Computed values

formula  symmetry  system  method  calculated band gap [eV]  experiment
ZrO<sub>2</sub> (zirconium oxide)  Pca2<sub>1</sub>  (100) surface plane, slab thickness = 13.3 Å  DFT-r2SCAN  4.05  bulk ZrO2 (phase not stated): band gap 5.8 eV
Sb<sub>2</sub>SeTe<sub>2</sub>  R3m  isolated sheet, layer count 1  HSE06@PBE  1.18  bulk Sb2SeTe2 (alloy, R-3m): band gap 0.24 eV (300 K, infrared transmission)
Al<sub>3</sub>As<sub>2</sub>Sb(100) slab  Imm2  slab thickness = 10.3 Å  TPSS  0.71  -
InGaTeSe  -  isolated sheet  DFT-PBEsol  1.10  -
LiCl  P63mc  (10-10) surface, 10.2 Å film  DFT-HSE06  7.05  bulk LiCl (Fm-3m): band gap 9.4 eV
Sc<sub>3</sub>InN<sub>4</sub>(100) slab  I4/mmm  slab thickness = 9.0 Å  HSE03  2.15  -
In2GaSbAs2  P3m1  (11-20) surface, 6.5 Å film  DFT-PBEsol  0.25  -
2H-carborundum(11-20) slab  P6<sub>3</sub>mc  6.2-Å-thick slab passivated with hydrogen  GLLB-SC  5.41  bulk SiC (2H, P63mc): band gap 3.2 eV